First-principles data

Within HSE06 hybrid DFT, triclinic Li4WO5 (space group P-1, No. 2) is found to have a calculated energy band gap of 5.1 eV. In experiments on it, the optical gap is 4.12 eV (powder, absorption onset in UV-Vis diffuse reflectance). tetragonal Zr2O(PO4)2 (space group I4/m, No. 87) was studied in r2SCAN meta-GGA, where its formation energy from the elements equals -3.0 eV atom⁻¹. Within r²SCANh, cubic SrGeO3 (space group Pm-3m, No. 221) is found to have a formation energy from the elements of -2.4 eV atom⁻¹. cubic Rb2NaTlF6 (space group Fm-3m, No. 225) was studied in HSE06 hybrid DFT, where its calculated energy band gap equals 5.7 eV. Within r2SCAN meta-GGA, tetragonal K2Li2PdH4 (space group I4/mmm, No. 139) is found to have a calculated energy band gap of 1.4 eV. Within HSE06 hybrid DFT, t-LaNbO4 is found to have a cell volume per atom of 14 Å³ per atom. Experimentally, LaNbO4 (C2/c) has a volume of 13.95 Å³/atom (diffraction). monoclinic Mg3Ni4O8 (space group C2/m, No. 12) was studied in r²SCAN+U, where its cell volume per atom equals 10 Å³ per atom. Within r²SCAN+rVV10, orthorhombic RbAu2Br3 (space group Imm2, No. 44) is found to have a mass density of 6.15 g/cm^3, an energy above the lowest-energy combination of other phases of 134 meV per atom and a cohesive energy (E_coh) of 2.82 eV atom⁻¹. Within r2SCAN meta-GGA, Cu2MnO3 (space group Cmc21) is found to have a calculated energy band gap of 0.0 eV. Within r²SCAN+rVV10, triclinic BeHF (space group P-1, No. 2) is found to have a mass density of 1.59 g/cm^3 and a cohesive energy (E_coh) of 4.14 eV atom⁻¹. rhombohedral LaCoO2 (space group R-3m, No. 166) was studied in r²SCANh, where its max. atomic moment equals 1.81 μB, its μ0M equals 0.00 T and its energy change from FM to the most stable non-FM ordering equals -10 meV per magnetic atom. Within r2SCAN meta-GGA, Ac4Cu3RhO12 (space group C2/m) is found to have a cell volume per atom of 12 Å³ per atom. Within r²SCAN0, cubic Ba2MgCl6 (space group Fm-3m, No. 225) is found to have a formation energy from the elements of -2.7 eV atom⁻¹. Within r²SCAN+rVV10, orthorhombic CdZn2Se3 (space group Cmc2_1, No. 36) is found to have an energy release (−ΔE) on reactive uptake of O2 of 3.37 eV per molecule and an O2 uptake by weight in the first reaction step of 6.7 %. hexagonal Ti5Ga4 (space group P6_3/mcm, No. 193) was studied in r2SCAN meta-GGA (remark: the magnetic order is undecided), where its net spin moment equals 0.3 μB per atom. rhombohedral (H3O)IO3 (space group R3c, No. 161) was studied in r²SCAN+D4, where its calculated minimum vertical gap between the valence and conduction bands equals 4.00 eV.